DFT results

Within DFT (PBEsol), SnPbGe$_{2}$Si$_{8}$ (P1) (remark: doubtful: it relaxed to a cell whose proportions differ from the given one's by over 8%) is found to have a volume per atom of 22.8 Å³ per atom.
GaRh3 (I4/mmm) was studied in r²SCAN+rVV10, where its volume per atom equals 13.7 Å³ per atom.
Within PET-OMAD-S (machine-learned potential), K$_{2}$AuP (Cmcm) is found to have a volume per atom of 27.2 Å³ per atom. When it is measured, the volume is 27.90 Å³/atom (diffraction).
Zr$_{6}$WPt (I4/mmm) was studied in DFT (PBEsol), where its volume per atom equals 20.0 Å³ per atom.
Mg2SiGeAs4 (I-4) was studied in MACE-MPA-0 (machine-learned potential), where its volume per atom equals 24.8 Å³ per atom.
CsVTe$_{2}$ (C2/c) was studied in PET-OMat-S (machine-learned potential), where its volume per atom equals 41.9 Å³ per atom.
AlGaSe$_{3}$ (Cc) was studied in rMS-RPBEl, where its volume per atom equals 29.4 Å³ per atom.
Within optB88-vdW, Ca6HfS8 (Fm-3m) is found to have a volume per atom of 23.8 Å³ per atom.
Cd$_{2}$YBiO$_{6}$ (R3) was studied in DFT (LDA), where its volume per atom equals 13.5 Å³ per atom.
AgAuO2 (Pmmm) was studied in DFT (PBEsol), where its volume per atom equals 14.8 Å³ per atom.
Zr$_{3}$TeS$_{3}$Se$_{2}$ (Cm) was studied in r²SCAN+rVV10, where its volume per atom equals 25.7 Å³ per atom.
BaSbAs (P3m1) was studied in DFT (r2SCAN), where its volume per atom equals 32.8 Å³ per atom.
Within PET-OMat-S (machine-learned potential), Mg4PdIn (I422) is found to have a volume per atom of 21.4 Å³ per atom.
chalcopyrite-type ZnSiP$_{2}$ was studied in GAM, where its volume per atom equals 19.1 Å³ per atom.
Within PET-MAD-S 1.6 (machine-learned potential), SrMgAg2AlIn (C2/m) is found to have a volume per atom of 23.5 Å³ per atom.
Within DFT (r2SCAN), Heusler MnCo$_{2}$Sn (-3% [110] uniaxial strain) is found to have a volume per atom of 13.0 Å³ per atom. As measured, unstrained MnCo2Sn (Fm-3m) has a volume of 13.57 Å³/atom (diffraction).
Within HISS, CdMg$_{2}$S$_{2}$Se (R3m) (at p = 4 GPa) is found to have a volume per atom of 23.0 Å³ per atom.
ZnHf$_{2}$In$_{3}$ (P2/m) was studied in hybrid DFT (HSE06), where its volume per atom equals 20.6 Å³ per atom.
Sr$_{2}$Au$_{3}$Ge (R-3m) (biaxially strained by +1.5% in the (0001) plane) was studied in HISS, where its volume per atom equals 23.2 Å³ per atom.
Within HSE06+D3(BJ), AlGaSe$_{2}$ (Cm) is found to have a volume per atom of 23.7 Å³ per atom.
Within r²SCAN+D3(BJ)-ATM, BaSrAsBr (R3m) is found to have a volume per atom of 35.4 Å³ per atom.
Zr$_{3}$Ru$_{6}$Sn$_{2}$Ge (Immm) was studied in PET-OMat-S (machine-learned potential), where its volume per atom equals 16.5 Å³ per atom.
D022 TaNi3 (I4/mmm) (-2.4% biaxial strain in the (001) plane) was studied in BEEF-vdW, where its volume per atom equals 12.2 Å³ per atom. Experimentally, unstrained TaNi3 (I4/mmm) has a volume of 12.26 Å³/atom (diffraction).
La$_{2}$Zr$_{2}$O$_{5}$Te$_{2}$ (I4/mmm) (at p = 6 GPa) was studied in r²SCAN+rVV10, where its volume per atom equals 19.2 Å³ per atom.
PdSb$_{2}$ (Pnnm) (+2.4% [010] uniaxial strain) was studied in PET-OMAD-S (machine-learned potential), where its volume per atom equals 23.5 Å³ per atom. As measured, unstrained PdSb2 (Pa-3) has a volume of 22.51 Å³/atom (diffraction).
Within DFT (PBEsol), K$_{2}$AuAs (Cmcm) is found to have a volume per atom of 28.7 Å³ per atom.
Within DFT (r2SCAN), AlBP$_{2}$ (Pmc2$_{1}$) is found to have a volume per atom of 15.8 Å³ per atom.
Ni$_{3}$SnN (Pm-3m) (biaxially strained by -3% in the (111) plane) was studied in DFT (r2SCAN), where its volume per atom equals 11.4 Å³ per atom.
Cd$_{4}$ZnSeTe$_{4}$ (I-4m2) (biaxially strained by -1.5% in the (001) plane) was studied in PET-MAD-S 1.6 (machine-learned potential), where its volume per atom equals 32.1 Å³ per atom.
CdSn$_{4}$SeTe$_{4}$ (I4mm) was studied in optB88-vdW, where its volume per atom equals 32.4 Å³ per atom.
Within MS-B86bl, B3P2Sb (Imm2) is found to have a volume per atom of 13.6 Å³ per atom.
InB$_{3}$N$_{4}$ (Cm) (biaxially strained by +0.5% in the (001) plane) was studied in SevenNet-l3i5 (machine-learned potential), where its volume per atom equals 9.1 Å³ per atom.